DFT results

Crystal & Symmetry & System & measured & Theory & Remark & Result \\
\hline
C3S8 & P-1 & at 1 GPa & C3S8 (P-1) at ambient pressure: volume 20.98 Å³/atom (diffraction) & r2SCAN+D3(BJ) & - & average volume per atom 19.2 Å³/atom \\
HP1-SiS2 & P21/c & -2.4% uniaxial strain along [001] & unstrained SiS2 (I-42d): volume 21.34 Å³/atom (diffraction) & MACE-MPA-0+D3(BJ) (machine-learned potential) & - & average volume per atom 23.0 Å³/atom \\
Na2SnS2Te & Imm2 & on the lattice of Ag2SnS2Te & - & HSE & - & calculated smallest valence-to-conduction band gap at the same k-point 2.645 eV \\
CdMg3S4 & Pmm2 & - & - & GGA-PBEsol & - & photon energy at which the absorption coefficient reaches 10 μm⁻¹ 3.616 eV; 589 nm reflectivity 16.74 %; n(589 nm) 2.385; imaginary refractive index (589 nm) 0.000; n(193 nm) 2.045; imaginary refractive index (193 nm) 1.570 \\
Na2PbI4 & Imma & Imma-type order, 62% pairs of dissimilar atoms & - & GGA-PBEsol & - & average volume per atom 37.1 Å³/atom \\
Sc4Po3Te & Pm-3m & - & - & HISS & - & K_0 64 GPa \\
Ti5Ni3Pd3Al & Imm2 & P = 6 GPa & - & r²SCAN & - & cell parameter a 4.082 Å; cell parameter along the b axis 12.00 Å; lattice parameter c 6.739 Å; crystal density 7.662 g/cm3; average nearest-neighbour interatomic distance 2.554 Å; d_min(Al–first shell) 2.496 Å \\
FeGe2 (iron digermanide) & P4/mmm & nonmagnetic calculation & - & MS0 & - & N(E) within ~0.4 eV of E_F 0.460 states/eV per atom; energy difference E − E(FM start) 48.28 meV per Fe atom \\
LaAuSbBi & Pmm2 & - & - & PET-OMAD-S (machine-learned potential) & - & K_0 67 GPa \\
9R-ZnS & R3m & - & ZnS (β, F-43m): band gap 3.6 eV (0 K) & HSE & - & calculated smallest valence-to-conduction band gap at the same k-point 3.363 eV \\
ZrPtGe2 & P4/nmm & - & - & r2SCAN-L & - & N(E) within ~0.2 eV of E_F 0.514 states/eV per atom \\
AuAgF6 & P3 & - & - & SevenNet-l3i5+D3(BJ) (machine-learned potential) & doubtful: it relaxed to a cell whose proportions differ from the given one's by over 8% & average volume per atom 15.2 Å³/atom \\
alpha-ThSi2-type LaSi2 & I41/amd & - & - & r²SCAN & - & average volume per atom 21.8 Å³/atom \\
Ni3Sn4 & C2/m & - & - & GGA-PBEsol & - & N(E) within ~0.2 eV of E_F 0.413 states/eV per atom \\
Al2Ga2N2PAs & Amm2 & Amm2-type order, 67% pairs of dissimilar atoms & - & TPSS & doubtful: it includes the strain energy of another functional's geometry & energy relative to the ordered Cm structure -3.426 meV/atom \\
PbHg3SSe3 & P3m1 & under biaxial strain of -4.5% in the (0001) plane & - & vdW-DF3-opt2 & - & average volume per atom 29.4 Å³/atom \\
Pb2Ca2Sb2Se & I4/mmm & - & - & GGA-PBEsol & - & heat of formation -0.53 eV/atom \\
AuRhGeS4 & Imma & - & - & LDA & doubtful: it includes the strain energy of another functional's geometry & heat of formation -0.57 eV/atom \\
K3Tl2AuO2Te & P-4m2 & - & - & r2SCAN+D3(BJ)-ATM & - & heat of formation -0.90 eV/atom \\
Mn2Cd5Ga & Pbam & - & - & PET-OMat-S (machine-learned potential) & - & heat of formation 0.13 eV/atom \\
B19 WIr & - & under uniaxial strain of +2.4% in the [001] direction & - & r²SCAN & - & N(E) within ~0.2 eV of E_F 0.650 states/eV per atom; strain energy 12.93 meV/atom; uniaxial stress (tension positive) 11.30 GPa \\
Sn3ZnTe4 & R-3m & - & - & mBEEF & - & N(E) within ~0.2 eV of E_F 0.142 states/eV per atom \\
C4H12Br4FeP & F-43m & P = 0.5 GPa & - & rVV10 & - & electron effective mass m* 8.60 m₀ \\
Hg4ZnSeTe4 & R3m & - & - & Stillinger-Weber (force field) & - & average volume per atom 31.4 Å³/atom \\
GaB4As3PSb & P1 & P = 6 GPa & - & HSE & - & calculated smallest valence-to-conduction band gap at the same k-point 2.353 eV; harmonic average of the effective mass of holes over crystal directions 0.235 m₀ \\
Mo8Ni & I4/mmm & - & - & r²SCAN & - & heat of formation 0.12 eV/atom \\
Rb4CuAgP2 & C2/m & C2/m order with 33% unlike pairs & - & GGA-PBEsol & - & average volume per atom 29.3 Å³/atom \\
NaBiSTe & R3m & - & - & ωB97X & - & calculated band gap E_g 6.27 eV \\
GeClBr & C2/m & P = 4 GPa & - & r2SCAN+rVV10 & - & cell parameter a 11.32 Å; cell parameter along the b axis 3.782 Å; lattice parameter c 6.936 Å; crystal density 4.279 g/cm3; average nearest-neighbour interatomic distance 2.510 Å; d_min(Ge–first shell) 2.425 Å \\
Ca2Au4GaGe3 & P-4m2 & under uniaxial strain of +1% in the [001] direction & - & LDA & - & calculated band gap E_g 0.00 eV \\
Cu2SnTe3 & Imm2 & under biaxial strain of +1.5% in the (010) plane & - & r2SCAN+SOC & - & average volume per atom 29.3 Å³/atom \\
Mg4Zn3O7 & R-3m & - & - & GGA-PBEsol & - & average volume per atom 9.5 Å³/atom \\